Formula  Symmetry  Case  expt.  Theory  Remark  Result
NbAg3Se4  No. 215  -  -  DFT (r2SCAN)  -  mean electron effective mass 1.22 electron masses
ZnInMg5  No. 123  -  -  hybrid DFT (HSE06)  doubtful: it includes the strain energy of another functional's geometry  formation energy 0.0 eV per atom
TaZrCo4Si4  No. 65  -0.8% biaxial strain in the (001) plane  -  MS-B86bl  -  calculated band gap 0.0 eV
NiVTa2  No. 123  -  -  vdW-DF3-opt1  -  calculated band gap 0.0 eV
ordered ZnS0.4Se0.4Te0.2  No. 119  -  -  hybrid DFT (HSE06)  -  volume 23 Å³ per atom
Hg2ZnAu6Pt3  No. 35  +1% biaxial strain in the (100) plane  -  hybrid DFT (HSE06)  -  density of states within about 0.4 eV of the Fermi level 0.255 states/eV per atom; energy relative to the unstrained cell 1.093 meV/atom; mean in-plane stress, positive in tension 0.899 GPa
ordered Zr0.25Ti0.75TaSi  No. 38  -  -  DFT (r2SCAN)  -  formation energy -0.6 eV per atom
V4NbZr  No. 216  on the lattice of TaNbV4  -  DFT (r2SCAN)  -  density of states within about 0.2 eV of the Fermi level 1.611 states/eV per atom; Drude plasma energy (mean over directions) 3.841 eV; resistivity times mean free path, ρλ (mean over directions) 8.299 10⁻¹⁶ Ω m²
CsRb2RhF6  R-3  -  -  DFT (PBEsol)  -  density 4.359 g/cm³; mean distance to the nearest neighbour 2.233 Å; lattice constant a 6.738 Å; lattice constant c 15.14 Å; mean distance from Cs to its 6 nearest neighbours 2.840 Å; mean distance from Rb to its 6 nearest neighbours 2.835 Å
YTe2  No. 129  -  -  DFT (LDA)  doubtful  density of states within about 0.4 eV of the Fermi level 0.179 states/eV per atom
CaSrSi  No. 131  -  CaSrSi (Pnma): volume = 30.63 Å³/atom (diffraction)  DFT (r2SCAN)  -  volume 34 Å³ per atom
SnAg2Cu  No. 139  -  -  DFT (PBEsol)  -  bulk modulus 107 GPa
L12 AgPt3  No. 221  +1.6% uniaxial strain along [001]  -  HSEsol  -  lowest optical phonon at the zone centre (negative if imaginary) 126.1 cm⁻¹
ZnIrBa2O6  No. 225  -2% biaxial strain in the (001) plane  -  DFT (r2SCAN)  not the ground state  net magnetic moment 0.3 μB per atom
SiO2  No. 5  +0.75% uniaxial strain along [100]  unstrained SiO2 (amorphous): electronic permittivity = 2.25; unstrained SiO2 (α-quartz, P3121): refractive index = 1.5442 (at 589.2 nm)  DFT (r2SCAN)  -  lowest optical phonon at the zone centre (negative if imaginary) 51.19 cm⁻¹; mean electronic relative permittivity 1.975; long-wavelength refractive index (mean over directions) 1.405
IrMo  No. 123  -  IrMo (Pmma): volume = 14.64 Å³/atom (diffraction)  vdW-DF3-opt1  -  volume 15 Å³ per atom